DFT results

compound; space group; case; theory; remark; result; experiment
c-Zr3N4; I-43d, cubic; +1% biaxial strain in the (110) plane; PBEsol; -; average volume per atom 10.9 Å³ per atom; unstrained Zr3N4 (I-43d): volume 10.94 Å³/atom (diffraction)
Sr2MgB2S6; C2/m, monoclinic; -; PET-MAD-S 1.6 (machine-learned potential); -; maximum zone-centre phonon frequency ω_max of the modelled cell 869.8 cm^-1; -
α-Ga2O3; R-3c, rhombohedral; -3.6% biaxial strain in the (10-10) plane; HISS; -; calculated lowest direct bandgap 6.280 eV; unstrained Ga2O3 (corundum, R-3c): smallest direct gap 5.32 eV
ordered Hf0.5Ti0.5O2; I-4m2, tetragonal; -; HSE06; -; calculated lowest direct bandgap 4.066 eV; -
Ca2Mg3Cu; R-3m; -; AM05; -; min. optical phonon freq. at Γ (imag. as negative) 67.28 cm^-1; -
In3PAsSb; C222; -; PBEsol; without LO-TO splitting; highest optical phonon frequency at Γ 293 cm^-1; -
Ta2Mo; P-3m1; -; LDA; doubtful: it includes the strain energy of another functional's geometry; E_form -0.11 eV atom⁻¹; -
AgCu2Cl4; I-4, tetragonal; -; GFN1-xTB (tight binding); -; average volume per atom 26.8 Å³ per atom; -